Computed values

antiferrodistortive SrTiO$_3$ by SevenNet-0 (machine-learned potential) → average volume per atom 12.3 Å^3/atom [measured: volume 11.84 Å³/atom (diffraction)]
PdNi (P-6m2, no. 187) by PET-OMat-S (machine-learned potential) → average volume per atom 13.3 Å^3/atom
GeSSe (P3m1, no. 156) by PBE+D3(BJ) → average volume per atom 20.7 Å^3/atom
TaNbAsP (Imm2, no. 44) by PBE → average volume per atom 16.9 Å^3/atom
Li$_4$Zn$_4$As$_3$P (P-43m, no. 215) by SCAN → average volume per atom 16.6 Å^3/atom
SrNdCoO4 (I4mm) by PBEsol → average volume per atom 12.0 Å^3/atom
ZnGeN$_2$ (P3m1, no. 156) by PBEsol → average volume per atom 11.5 Å^3/atom [measured: ZnGeN2 (Pna21): volume 11.40 Å³/atom (diffraction)]
GeSi$_2$ (I-4m2, no. 119) by PBE → average volume per atom 21.5 Å^3/atom